DFT results

Al3P2As in I-4m2 by PET-OMat-S (machine-learned potential) → B_0 77 GPa
rock-salt SrS in Fm-3m by PBE → B_0 49 GPa [lab value: bulk modulus = 58 GPa (powder)]
InGaN2 in P-4m2, -1.2% uniaxial strain along [001] by PBEsol → B_0 162 GPa
Ti2MoCN2 in I4/mmm by r2SCAN → B_0 309 GPa
zincblende gallium(III) antimonide by PBEsol → B_0 52 GPa [lab value: bulk modulus = 56.4 GPa (at 298 K, from ultrasonic wave velocities)]
half-Heusler LiCdN in F-43m by PBEsol → B_0 98 GPa
w-BN in P63mc, -3.6% biaxial strain in the (10-10) plane by PBEsol → B_0 485 GPa [lab value: unstrained BN (wurtzite, P63mc): bulk modulus = 400 GPa (300 K)]
GaBAs2 in P-4m2 by PBEsol → B_0 96 GPa
Ga3AlAs4 in P-4m2 by PBEsol → B_0 70 GPa
Ge2STe in R3m, -0.5% biaxial strain parallel to (0001) by rev-vdW-DF2 → B_0 40 GPa
IrCu in P-6m2 by r2SCAN → B_0 258 GPa
zinc-blende ZnS in F-43m by PBEsol → B_0 81 GPa [lab value: bulk modulus = 76.9 GPa (zincblende, experimental value quoted from literature)]